Simulation summary

GW (G0W0 from r2SCAN) run on scandium orthoniobate (#88) finished: calculated band gap = 5.00 eV [observed: ScNbO4 (monoclinic wolframite-type, P2/c): band gap 4.8 eV (powder, UV-vis diffuse reflectance)]
r2SCAN+rVV10 run on Yb3InC (Pm-3m) finished: density of states within about 0.4 eV of the Fermi level = 5.370 states/eV per atom